First-principles data

According to GGA-PBEsol, Bi(Pt) (site 4 of 4) in a sheet of Pt4S3Se5 (8.33% Bi) has a net spin magnetic moment per cell of 1 μ_B and a max. atomic spin moment ms of 0.123 μ_B.
According to HSEsol, a sheet of Ga2TeS (remark: doubtful) has a conduction band minimum below the vacuum level of 3.6 eV.
At the GGA-PBEsol level, Mg substituting for Rh in TiRh3 (Pm-3m) (1 in 24) shows a substitution energy E_sub of 0.6 eV.
At the GGA-PBEsol level, GdPd2Si (No. 62) (remark: without LO-TO splitting) shows a highest-frequency Γ mode without LO–TO splitting of 341 cm-1.
According to r²SCAN, Cu(Mn)× in Ti4MnCu (No. 123) (24-atom cell) has a mean radial displacement of the defect's first coordination shell (positive outward) of 0.064 Å and a maximum host-atom displacement Δr_max of 0.064 Å.
At the r²SCAN+SOC level, Pt(Ag) (next to 3 Ga and 6 Sc) in ScAgGa (No. 157) (1 in 9) shows a DOS near EF (about ±0.4 eV) of 0.399 states/eV per atom.
According to HSE, Ti(Mn) in MnTe2 (No. 164) (1 in 9) (remark: doubtful: the k-mesh, or the interpolation on it, may be too coarse) has a net spin magnetic moment per cell of 25.57 μ_B.
According to GGA-PBEsol, the (100) surface of SnTe5 (P2/m) (5.5 Å film) has a valence band maximum below the vacuum level of 5.6 eV.
At the GGA-PBEsol level, a (010) film of La6Ag5Al (about 8 Å thick ({110} on the underlying cubic axes), with Au for the outermost Ag) shows a vacuum work function of 3.0 eV.
According to MACE-MPA-0 (machine-learned potential), Zn(Pd) in HfPd (No. 63) (1 in 12) has a substitution energy E_sub of 1.1 eV.
According to r²SCAN+D3(BJ), a freestanding sheet of HfZrS2Se2 (No. 11) (2 layers) has a cleavage energy of 0.3 J/m2.
According to optB88-vdW, Mn2Co3NiAu2N (Fmm2) (remark: doubtful: it includes the strain energy of another functional's geometry) has a formation energy of 0.0 eV atom⁻¹.
According to AM05, Sr2Au4Al3Ge (P-4m2) has a DOS near EF (about ±0.4 eV) of 0.417 states/eV per atom.
According to DSH, Nb substituting for Mo in Na2MoO4 (Fddd) (1 in 4) has a theoretical largest energy gap near the Fermi level of 4.512 eV, a theoretical gap between the highest occupied and lowest unoccupied levels of 2.229 eV, a net spin magnetic moment per cell of 1 μ_B and a max. atomic spin moment ms of 0.317 μ_B. Experimentally, undoped Na2MoO4 (Fd-3m) has an optical gap of 4.57 eV (absorption edge from [F(R)hv]^2 plot, UV-Vis diffuse reflectance).
At the SCAN+rVV10 level, Zr(Pd)× in ZrTi2PdO (No. 140) (30-atom cell, from the pure elements) (remark: doubtful: it includes the strain energy of another functional's geometry) shows a defect formation enthalpy ΔHf of 2.6 eV.
At the HISS level, InSb-IV (No. 63) shows a DOS near EF (about ±0.4 eV) of 0.256 states/eV per atom.
At the PET-OMat-S (machine-learned potential) level, CaPdCuZn (R3m) (remark: without LO-TO splitting) shows a highest-frequency Γ mode without LO–TO splitting of 210 cm-1.
At the r²SCAN level, NbW2C3 (No. 187) shows a unit cell dimension a of 2.953 Å and a unit-cell parameter c of 8.558 Å.
According to r²SCAN, the Fe2IrAl3(110) surface (No. 123) (6.2 Å film) (remark: doubtful) has a surface energy σ of 1.8 J/m2.
According to SevenNet-l3i5 (machine-learned potential), La4Ni4Fe3RuAl8 (No. 121) has a ΘD (elastic) of 233.7 K.
At the r²SCAN+SOC level, v(La)× in LaRu2GeSi (No. 107) (25-atom cell, from the pure elements) (remark: doubtful: it includes the strain energy of another functional's geometry) shows a defect formation enthalpy ΔHf of 5.0 eV.
According to HISS+SOC, the Cs2SiH6(11-20) surface (No. 164) (5.7 Å film) has a valence band maximum below the vacuum level of 4.3 eV.
At the PBEsol+DMFT level, v(Hf)× (14-fold site) in Hf3ZrMn2 (No. 123) (24-atom cell) shows a largest long-lived d-shell local moment in the paramagnetic state of 1.117 μ_B and a largest unscreened (instantaneous) d-shell local moment of 2.174 μ_B.
According to r²SCAN, Cu(Ge) in Fe13Ge3 (No. 221) (1 in 6) has an average of the 8 shortest interatomic distances from the doping site of 2.487 Å and a ΔV/V (per-atom volumes) of -0.071 %.
According to HSE, SrPb2I2Br4 (No. 6) has an electron effective mass m* of 0.48 m_0.
At the TM level, Co2FeSi (P4/mmm) shows a DOS near EF (about ±0.4 eV) of 0.540 states/eV per atom, a degree of spin polarisation around EF of -29.78 % and a max. atomic spin moment ms of 2.739 μ_B. In experiments on Co2FeSi (L2_1 full Heusler, Fm-3m), the ordered moment is 2.6 μB (for Fe, 300 K, XMCD at L2).
At the r²SCAN level, the (110) surface of Rh2NiAl3 (P4/mmm) (8.4 Å film) shows a mean NN distance of 2.485 Å, a film thickness measured between the outermost atomic centers of 6.440 Å and a minimum atomic pair distance r_min of 2.394 Å.
At the DFT-LDA level, S(Se)× (site 5 of 5) in Zn8SSe7 (No. 8) (32-atom cell, from the pure elements) (remark: doubtful: it includes the strain energy of another functional's geometry) shows a defect formation enthalpy ΔHf of -0.3 eV.
According to HSE, Ge(C) (next to 4 Si) in Ti2Si3C5 (No. 44) (1 in 25) (remark: doubtful: it includes the strain energy of another functional's geometry) has a substitution energy E_sub of 2.7 eV.
According to r²SCAN+D4, the Hg2Zn3Se4Te(010) surface (No. 160) (4.2 Å film) has a valence band maximum below the vacuum level of 5.8 eV.
According to HSE06+D3, In5GaSe3S3 (Cm) has a unit cell dimension a of 20.30 Å, a lattice constant b of 3.891 Å, a unit-cell parameter c of 8.698 Å, a ρ of 4.876 g/cm^3, a mean NN distance of 2.518 Å and a cell angle beta (conventional cell) of 104.4 degrees.
At the r²SCANh level, P(i)× in In3AlPSb3 (No. 25) (32-atom cell) shows a theoretical largest energy gap near the Fermi level of 0.640 eV, a theoretical gap between the highest occupied and lowest unoccupied levels of 0.640 eV, a net spin magnetic moment per cell of 1 μ_B and a max. atomic spin moment ms of 0.229 μ_B.